Simulation summary

Calculations on ilmenite-type SnZnO3 (R-3, rhombohedral) (+3.6% [0001] uniaxial strain) with HISS yield a V/N of 11.5 Å3/atom.
Calculations on Hg2BeMgS4 (I-42m, tetragonal) with r2SCAN yield a V/N of 21.7 Å3/atom.
With PET-OMat-S (machine-learned potential), we obtain for Al3B4N7 (R3m, rhombohedral) (at a pressure of 2.5 GPa) a V/N of 7.9 Å3/atom.
Calculations on V2HfTiN4 (P3m1, trigonal) with PBEsol yield a V/N of 11.1 Å3/atom.
With PET-OMat-S (machine-learned potential), we obtain for AlGa2In3As6 (Pmm2, orthorhombic) a V/N of 26.6 Å3/atom.
With r2SCAN, we obtain for CuInGe2O6 (R3) a V/N of 10.1 Å3/atom.
Calculations on YHSeS (Pm, monoclinic) with MACE-MPA-0+D3(BJ) (machine-learned potential) yield a V/N of 22.3 Å3/atom.
Calculations on CoPt3 (Pm-3m) with vdW-DF yield a V/N of 15.4 Å3/atom. In experiments on it, the volume is 14.06 Å³/atom (diffraction).
Calculations on Al5AgNi4 (P4/mmm, tetragonal) with HSE03 yield a V/N of 12.7 Å3/atom.
Calculations on Sr4Te3 (R-3m, rhombohedral) (-2% [11-20] uniaxial strain) with PET-MAD-S 1.6 (machine-learned potential) yield a V/N of 41.5 Å3/atom.
Calculations on NiNb3 (Pm-3n, cubic) with PBEsol yield a V/N of 15.9 Å3/atom.
With r2SCAN, we obtain for Ga4NP2Sb (P3m1, trigonal) a V/N of 19.9 Å3/atom.
Calculations on MnO (Cmc21) (-2% biaxial strain in the (001) plane) with r2SCAN yield a V/N of 12.6 Å3/atom. Experimentally, unstrained MnO (Fm-3m) has a volume of 10.98 Å³/atom (diffraction).
Calculations on PdSi (Pm-3m, cubic) with rev-vdW-DF2 yield a V/N of 14.4 Å3/atom. In experiments on PdSi (Pnma), the volume is 14.65 Å³/atom (diffraction).
With SevenNet-l3i5 (machine-learned potential), we obtain for Hf4CN3 (Pm-3m, cubic) a V/N of 11.9 Å3/atom.
Calculations on Y3Ru2In (P4/mmm) with r2SCAN+SOC yield a V/N of 22.0 Å3/atom.
With MACE-MPA-0 (machine-learned potential), we obtain for Al4InSb5 (I-4m2, tetragonal) a V/N of 31.0 Å3/atom.
With PET-MAD-S 1.6 (machine-learned potential), we obtain for β-Ga2O3 (C2/m) a V/N of 10.5 Å3/atom. Measurements on Ga2O3 (C2/m) find a volume of 10.44 Å³/atom (273 K, diffraction).
Calculations on Li4CuNBrCl (Imm2) with LDA yield a V/N of 15.2 Å3/atom.
With mBEEF, we obtain for AlWO4 (Cmmm, orthorhombic) ((010)-plane biaxial strain: +3.6%) a V/N of 10.4 Å3/atom. In experiments on unstrained AlWO4 (C2/m), the volume is 9.78 Å³/atom (diffraction).
Calculations on ScSbO3 (C2/m, monoclinic) with r2SCAN yield a V/N of 14.1 Å3/atom.
Calculations on AlIn3Sb4 (Pm, monoclinic) with CHGNet 0.3.0 (machine-learned potential) yield a V/N of 34.9 Å3/atom.
With HSE12s, we obtain for MoTiC2 (R3m, rhombohedral) a V/N of 10.0 Å3/atom.
With SevenNet-l3i5 (machine-learned potential), we obtain for Rb2AsOF5 (I4mm) a V/N of 19.0 Å3/atom.